Calculated properties

## BaLiAs (P-6m2)
DFT (r2SCAN) results
rigidity modulus: 25 GPa
elastic modulus (E): 61 GPa

## Cr2ScBiO8 (F222)
r2SCAN+U results
total magnetic moment per atom: 0.17 Bohr magnetons per atom

## YVO8Se2 (Aem2)
r2SCAN+rVV10 results
mass density: 4.70 g/cm³
decomposition energy ΔE_d (compound minus competing phases): 1 meV per atom
cohesive energy: 5.17 eV atom⁻¹
expt.: YVO8Se2 (phase not stated): density 4.571 g/cm³ (orthorhombic, space group Amb2 setting, X-ray diffraction)

## IrY4Te (Pnma)
r2SCAN, from the Fermi surface results
average unscreened plasma frequency: 1.60 eV

## Ca3WO6 (P21/c)
hybrid DFT (HSE06) results
calculated direct band gap: 4.90 eV
calculated E_g^SOC: 4.65 eV
expt.: band gap 3.6 eV (powder, diffuse reflectance)

## MoNi3 (Pmmn)
DFT (r2SCAN) results
mass density: 9.79 g/cm³
decomposition energy ΔE_d (compound minus competing phases): -15 meV per atom
cohesive energy: 4.95 eV atom⁻¹
electronic DOS g(E_F): 0.75 per eV per atom

## VMnLiF6 (P321)
r2SCAN+U results
remark: the magnetic order is undecided
maximum magnetic moment on an individual atom: 4.25 μB
magnetic polarization J: 0.34 T
min(E_non-FM) − E_FM: -5 meV per magnetic atom

## CaSr2Si2N2 (P21/m)
linear response in r2SCAN results
electron-phonon coupling constant λ: 0.18

## Ti6ON2(110) (P42/mnm)
DFT (r2SCAN) results
workfunction: 3.61 eV

## B2 caesium chloride(211)
DFT (r2SCAN) results
surface energy per unit area: 0.19 J m⁻²

## La4CO3 (Cmmm)
r2SCAN+rVV10 results
V/N: 17.9 Å3/atom

## wurtz-kesterite SnZnLi2S4
hybrid DFT (HSE06) results
calculated direct band gap: 3.36 eV
expt.: band gap 2.87 eV (powder, diffuse reflectance)

## Rb2SiS3 (C2/m)
Boltzmann equation in r2SCAN results
coherence fraction κ_C/(κ_P + κ_C) at 300 K from r2SCAN BTE calculations: 22.69 %
max-to-min anisotropy ratio of the phonon thermal conductivity at 300 K from r²SCAN BTE calculations: 1.40
smallest principal value of the lattice thermal conductivity tensor at 300 K from the Boltzmann transport equation with r²SCAN: 0.53 W/(m K)
⟨Γ/ω⟩ (phonon BTE, r2SCAN, 300 K): 6.25 %
directionally averaged lattice contribution to the thermal conductivity at 300 K (DFT, r2SCAN): 0.60 W/(m K)

## chalcopyrite AgGaSe2 (I-42d)
hybrid DFT (HSE06) results
calculated direct band gap: 1.44 eV
expt.: band gap 1.8 eV (chalcopyrite, 298 K, direct)

## Fe2Co5Ge (Pbam)
DFT (r2SCAN) results
mass density: 8.74 g/cm³
decomposition energy ΔE_d (compound minus competing phases): 97 meV per atom
cohesive energy: 4.67 eV atom⁻¹
electronic DOS g(E_F): 0.57 per eV per atom

## calcium monoaluminate (CaAl2O4) (P21)
HSEsol results
calculated E_g: 5.98 eV